Simulation summary

Q: What does HSE06 give for orthorhombic GeO2 (germanium oxide) [Pna21] (ε_[100] = -0.5%, uniaxial)?
A: The volume is 16.1 Å³ per atom.
Experiment gives unstrained GeO2 (P42/mnm) a volume of 9.21 Å³/atom (diffraction).

Q: What does rev-vdW-DF2 give for ZrHfNbN3 [P3m1] (-0.75% biaxial strain in the (0001) plane)?
A: The volume is 11.4 Å³ per atom.

Q: What does r2SCAN give for rock-salt InN [Fm-3m] (-1.5% uniaxial strain along [110])?
A: The volume is 12.5 Å³ per atom.
Experiment gives unstrained InN (P63mc) a volume of 15.39 Å³/atom (diffraction).

Task: estimate the LDA result for δ′-niobium(III) nitride [P63/mmc] (external pressure of 5 GPa).
Answer: volume 10.1 Å³ per atom
When NbN (P63/mmc) at ambient pressure is measured, the volume is 10.55 Å³/atom (diffraction).

Task: estimate the r2SCAN result for orthorhombic La2Cd4Zn2GaSn [C222].
Answer: volume 23.7 Å³ per atom

Q: What does LDA give for tetragonal ZrCu2Ge2 [I4/mmm]?
A: The volume is 14.9 Å³ per atom.

Q: What does SevenNet-l3i5 (machine-learned potential) give for triclinic WNbZrSnS8 [P-1]?
A: The volume is 22.3 Å³ per atom.

Task: estimate the r2SCAN result for tetragonal Zn2SeS [P-4m2] (2/2 SL).
Answer: volume 21.1 Å³ per atom

Task: estimate the rigid-ion Morse (force field) result for rhombohedral BaZrO3 (barium zirconium oxide) [R-3c] (remark: doubtful).
Answer: volume 14.8 Å³ per atom
Experiment gives BaZrO3 (Pm-3m) a volume of 14.73 Å³/atom (diffraction).

Q: What does EAM (force field) give for cubic TiFe4Au [F-43m]?
A: The volume is 13.3 Å³ per atom.

Task: estimate the HSE06 result for hexagonal Ta2InC [P63/mmc].
Answer: volume 15.4 Å³ per atom

Task: estimate the LAK result for trigonal CsGeSbI6 [P312] (external pressure of 1 GPa).
Answer: volume 46.3 Å³ per atom

Q: What does MACE-MPA-0 (machine-learned potential) give for C15 YIr2?
A: The volume is 18.2 Å³ per atom.
When it is measured, the volume is 17.58 Å³/atom (diffraction).

Q: What does HSE06 give for hexagonal PtNi5 [P-6m2] ((0001) in-plane biaxial strain of +0.75%) (remark: doubtful)?
A: The volume is 12.6 Å³ per atom.

Task: estimate the optPBE-vdW result for monoclinic Pb2CdO2I2 [C2/m].
Answer: volume 27.1 Å³ per atom

Q: What does MACE-MPA-0+D3(BJ) (machine-learned potential) give for TeOS [P21/m] (remark: doubtful: it relaxed to a cell whose proportions differ from the given one's by over 8%)?
A: The volume is 20.1 Å³ per atom.